How well do first-principles methods describe Yb3Pt4 (R-3)?

Lattice constant c
- experiment: 5.629 Å (diffraction)
- calculated, DFT (r2SCAN): 5.64 Å

Volume
- experiment: 19.28 Å³/atom (diffraction)
- calculated, DFT (r2SCAN): 19.91 Å³/atom